* niobium oxide diiodide (C2), ε_[001] = -2%, uniaxial: r2SCAN+rVV10 calculated smallest direct gap 1.144 eV
* Sc$_{5}$GaN$_{6}$ (C2/m): PBE0+D3(BJ)-ATM calculated smallest direct gap 2.547 eV
* Sc$_{2}$S$_{2}$Se (P$\bar{3}$m1): HSE03 calculated smallest direct gap 2.121 eV
* alpha-germanium monosulfide, (100) plane strained biaxially by +1.2%: HSE06@PBE calculated smallest direct gap 2.002 eV; vs expt.: unstrained GeS (Pnma): smallest direct gap = 1.7 eV (single crystal, 20 K, photoreflectance)
* HfSn$_{3}$O$_{8}$ (Cmmm), under 3 GPa: HSE06@PBE calculated smallest direct gap 2.713 eV
* ordered Hf$_{0.25}$Zr$_{0.75}$S$_{2}$ (P$\bar{4}$2m), under 3 GPa: HSE06@PBE calculated smallest direct gap 2.063 eV
* ordered Ga$_{0.5}$Al$_{0.5}$N (R$\bar{3}$m), (0001) plane strained biaxially by +1%: LDA calculated smallest direct gap 2.616 eV
* Pb$_{2}$ZrSnO$_{6}$ (P4/mmm): HSE06 calculated smallest direct gap 3.515 eV
* SnSi3C4 (P-43m), +1% uniaxial strain along [111], other dimensions held: PBE0@PBE calculated smallest direct gap 3.111 eV
* cubic rubidium sulfide, under 2 GPa: r2SCAN calculated smallest direct gap 3.063 eV
* Cu$_{2}$InScO$_{4}$ (P$\bar{3}$m1): revPBE calculated smallest direct gap 1.010 eV
* Sn3In2O6 (I4/mmm): r2SCAN calculated smallest direct gap 0.405 eV